formula & symmetry & case & functional & remark & result & measured \\
\hline
Cu2ScAlO4 & P-1 & on the lattice of Cu2InAlO4 & PBE & - & mean distance to the nearest neighbour 1.925 Å; mean distance from the Sc site to its 6 nearest neighbours 2.144 Å & - \\
W$_{4}$SeS$_{7}$ & R3m & -0.5% biaxial strain in the (0001) plane & GFN1-xTB (tight binding) & - & volume 17.0 Å³ per atom & - \\
CoCuSi$_{2}$ & Pmn2$_{1}$ & - & PBE & - & density of states within about 0.2 eV of the Fermi level 0.399 states/eV per atom & - \\
PbGe$_{3}$Se$_{4}$ & Cm & - & r2SCAN & doubtful & hole mass (harmonic mean over directions) 0.139 m_e & - \\
CuAu-I ordered InGaAs2 & P-4m2 & at 4.5 GPa & PET-MAD-S 1.6 (machine-learned potential) & - & lowest optical phonon at the zone centre (negative if imaginary) 58.51 cm⁻¹ & - \\
W$_{3}$GeSn$_{5}$ & Fmm2 & - & WC & - & density of states within about 0.2 eV of the Fermi level 0.313 states/eV per atom & - \\
2H-SiC & P6$_{3}$mc & started as wurtzite & PBE & doubtful: it includes the strain energy of another functional's geometry & energy relative to the R3m structure -640.5 meV/atom & - \\
La$_{2}$O$_{2}$S & P$\bar{3}$m1 & on the lattice of Ho2O2S & PBEsol & without LO-TO splitting & highest zone-center phonon frequency 476 cm⁻¹ & - \\
Sr3CuFe2O6 & P4/mmm & - & PBEsol & - & net magnetic moment 0.53 μB per atom & - \\
Hf$_{3}$Nb$_{2}$O$_{10}$ & I4/mmm & +2.4% biaxial strain in the (001) plane, other dimensions held & PBEsol & - & mean in-plane stress, positive in tension 15.02 GPa & - \\
AlBNP & Pmm2 & - & PW91 & - & density of states within about 0.2 eV of the Fermi level 0.161 states/eV per atom; mean Fermi velocity 8.597 10⁵ m/s & - \\
YScAl$_{2}$N$_{4}$ & C2/m & - & PET-OMAD-S (machine-learned potential) & - & lowest optical phonon at the zone centre (negative if imaginary) 180.2 cm⁻¹ & - \\
Ga$_{2}$SeS & - & ultrathin sheet, +2% uniaxial strain along a shortest lattice vector & PET-OMat-S (machine-learned potential) & - & energy relative to the unstrained cell 2.309 meV/atom; uniaxial stress, positive in tension 1.240 N/m & - \\
CuC$_{5}$As$_{3}$H$_{4}$S & P2$_{1}$ & at 4 GPa & PBE+D3(BJ) & - & density of states within about 0.4 eV of the Fermi level 0.156 states/eV per atom & - \\
SnPt$_{2}$S$_{2}$Te$_{3}$Se & - & ultrathin sheet, -2.4% uniaxial strain along a shortest lattice vector & r2SCAN+rVV10 & - & hole mass (harmonic mean over directions) 0.554 m_e; energy relative to the unstrained cell 5.436 meV/atom; uniaxial stress, positive in tension -1.714 N/m & - \\
Nb$_{3}$WC$_{2}$ & Cm & -0.5% uniaxial strain along [001] & r2SCAN & - & density of states within about 0.2 eV of the Fermi level 0.397 states/eV per atom; energy relative to the unstrained cell 0.435 meV/atom; uniaxial stress, positive in tension -1.930 GPa & - \\
GaTe & - & ultrathin sheet & PBEsol & - & ionization potential 5.36 eV & - \\
AuCu3-type YTl3 & Pm-3m & - & r2SCAN & - & mean Fermi velocity 6.997 10⁵ m/s; shear modulus (Hill average) 17.67 GPa; Young's modulus (Hill average) 47.80 GPa; elastic constant C11 72.55 GPa; elastic constant C12 45.07 GPa; elastic constant C44 20.90 GPa & - \\
AlGa$_{2}$P$_{3}$ & P3m1 & - & GLLB-SC & - & calculated smallest direct gap 3.089 eV & - \\
PrN & Fm-3m & +1% biaxial strain in the (001) plane & PBEsol & - & net magnetic moment 0.93 μB per atom & - \\
Li$_{2}$SnBr$_{4}$Cl$_{2}$ & I4/mmm & - & AM05 & without LO-TO splitting & highest zone-center phonon frequency 309 cm⁻¹ & - \\
InAlO3 & R-3c & - & PW91 & - & mean electron effective mass 0.29 electron masses & - \\
10H-ZnS & P63mc & +3% biaxial strain in the (10-10) plane & Stillinger-Weber (force field) & - & volume 20.3 Å³ per atom & unstrained ZnS (10-layer polytype, P63mc): volume = 19.76 Å³/atom (diffraction) \\
half-Heusler HfPtGe & - & - & rSCAN & without LO-TO splitting & highest zone-center phonon frequency 182 cm⁻¹ & - \\